Simulation summary

compound & symmetry & functional & remark & highest-frequency Γ mode without LO–TO splitting [cm-1] & experimental value \\
\hline
Tl$_3$SbS$_3$ & Cm & PBEsol & without LO-TO splitting & 291 & Tl3SbS3 (R3m): highest zone-centre phonon 326 cm⁻¹ (powder, 77 K, infrared absorption) \\